Simulation summary

formula, space group, expt., method, theoretical E_g [eV]
Rb2NaVF6, R-3m, -, r²SCAN+U, 1.8
Ba3SrIrO6, R-3c, -, DFT-r2SCAN, 0.2
InSnTe, R-3m, -, r²SCAN+rVV10, 0.1
MnV2O4, I41/a, -, r²SCAN+U, 1.4
tetraindium triselenide (In4Se3), Pnnm, band gap 0.65 eV, r²SCAN+rVV10, 0.4
gadolinium disulfide (GdS2), P21/c, -, DFT-r2SCAN, 0.7
Lu2MoO6, I-42m, -, DFT-r2SCAN, 3.7
Cd2Zn2Te3Se, C2, -, r²SCAN+rVV10, 1.3
VSiF6, R-3, -, r²SCAN+U, 3.8
Rb3V5O14, P31m, -, DFT-r2SCAN, 2.4
Ba3Ta5O15, P4/mbm, -, DFT-r2SCAN, 0.0
K3GaO3, C2/m, -, DFT-r2SCAN, 3.3
titanium oxysulfate (TiO(SO4)), Pnma, -, DFT-r2SCAN, 2.6